Computed values

formula; symmetry; case; expt.; method; remark; result
NaFrH2; No. 129; V_Na^{0} defect, simulation box of 32 atoms; -; DFT (PBEsol); doubtful: the moment doesn't fit the electron count, so bands are partly filled on this k-mesh; "total spin moment per cell 0.617 μB; max. atomic spin moment m_s 0.052 μB"
Fe2Mg; No. 227; Fe_Mg^{0} defect, 24-atom simulation cell, Mg-rich chemical potentials; -; DFT (PBEsol); -; ΔE_f -0.04 eV
Hf2TaIr; P4/mmm; Pt substituting for Ir, 1 in 8; -; r2SCAN meta-GGA; -; "cell parameter a 3.276 Å; unit cell dimension c 6.929 Å; mean dopant-site bond length (CN = 8) 2.842 Å; change in average atomic volume 0.229 %"
La2GaAl4Si; Amm2; -; -; HSE12s; -; computed band gap 0.00 eV
Ni3CoCa2P4; No. 115; Ca_Co^{0} defect, 40-atom cell, chemical potentials of the pure elements; -; DFT (PBEsol); -; ΔE_f 1.35 eV
Pd7Ir; No. 225; Co_Ir defect, site fraction 1/4; -; MS1; -; "spin polarization around the Fermi energy -10.82 %; total spin moment per cell 9.207 μB; max. atomic spin moment m_s 2.347 μB"
Rh2Mg2Sr; No. 139; -; -; HSE06 hybrid DFT; -; "near-Fermi-level density of states (DOS, window half-width ≈ 0.4 eV) 0.305 states/eV per atom; Voigt–Reuss–Hill shear modulus 28.45 GPa; polycrystalline Young's modulus (Hill) 75.03 GPa; elastic tensor component C11 106.7 GPa; elastic tensor component C12 31.86 GPa; elastic tensor component C13 60.23 GPa"
AuScBa(101) slab; No. 129; slab thickness = 12.1 Å; -; HSE06 hybrid DFT; doubtful: it includes the strain energy of another functional's geometry; surface energy 0.73 J m-2
MoNb2TaS8; No. 25; -; -; LDA (VWN); -; near-Fermi-level density of states (DOS, window half-width ≈ 0.4 eV) 0.587 states/eV per atom
Ca2NBr; R-3m; (11-20) surface, 7.3 Å film; -; DFT (PBEsol); -; surface energy 0.85 J m-2
Td-tungsten(IV) telluride; -; -; a = 3.496, b = 6.282, c = 14.073 Å (orthorhombic Td, earlier experimental lattice parameter, on the paper's own axes), density 9.43 g/cm³ (orthorhombic, 298 K); r2SCAN+rVV10; -; "cell parameter a 3.502 Å; unit-cell edge length b 6.274 Å; unit cell dimension c 14.36 Å; density 9.241 g/cm3; mean nearest-neighbour (NN) spacing 2.744 Å; avg. interlayer spacing 7.181 Å"
Ga2PtBa; No. 166; -; -; SevenNet-l3i5 (machine-learned potential); -; average volume per atom 24.6 Å³/atom
Pt3CaSi; No. 107; -; -; r2SCAN meta-GGA; -; "cell parameter a 4.051 Å; unit cell dimension c 10.84 Å; density 12.21 g/cm3; mean nearest-neighbour (NN) spacing 2.447 Å; shortest interatomic distance 2.249 Å"
PbCdNa2O4; No. 10; V_Na^{0} defect (site 1 of 2), 32-atom cell, chemical potentials of the pure elements; -; HSE06 hybrid DFT; doubtful: it includes the strain energy of another functional's geometry; ΔE_f 4.67 eV
Sn2VTiSe8; No. 1; I_Se defect (site 6 of 8), site fraction 1/16; -; MACE-MPA-0 (machine-learned potential); doubtful: it includes the strain energy of another functional's geometry; substitution energy E_sub -0.44 eV
lanthanum titanium trioxide (LaTiO3); No. 12; (001)-oriented surface, slab thickness = 11.7 Å; -; r2SCAN meta-GGA; -; "mean nearest-neighbour (NN) spacing 1.978 Å; geometric slab thickness excluding atomic radii 9.700 Å; shortest interatomic distance 1.775 Å"
Sc3AuAl2; P4/mmm; (110) surface, 12.0 Å film; -; HSE06 hybrid DFT; -; computed band gap 0.00 eV
Ti2CF2; -; V_Ti^{0} defect in a sheet, simulation box of 45 atoms; -; r2SCAN meta-GGA; -; near-Fermi-level density of states (DOS, window half-width ≈ 0.4 eV) 0.304 states/eV per atom
Ba4AsBr5; No. 71; -; -; WC; doubtful: it includes the strain energy of another functional's geometry; formation energy -2.06 eV per atom
ordered Hg0.75Zn0.25Se(100) slab; No. 121; slab thickness = 9.0 Å; -; GAM; -; computed lowest direct bandgap 0.800 eV
HPbOI; Pnma; (010) surface, 4.2 Å film; -; HSE06 hybrid DFT; -; computed lowest direct bandgap 3.401 eV
Nb2GaC MAX phase; P63/mmc; -; -; HSEsol; -; near-Fermi-level density of states (DOS, window half-width ≈ 0.4 eV) 0.323 states/eV per atom
half-Heusler CoNbGe(110) slab; -; slab thickness = 18.0 Å; -; DFT (PBEsol); -; electron affinity 4.26 eV
omega-titanium(10-11) slab; -; slab thickness = 11.4 Å; Ti (phase not stated): mean surface energy 1.69 J/m² (at melting point); HSE06 hybrid DFT; doubtful: it includes the strain energy of another functional's geometry; surface energy 2.30 J m-2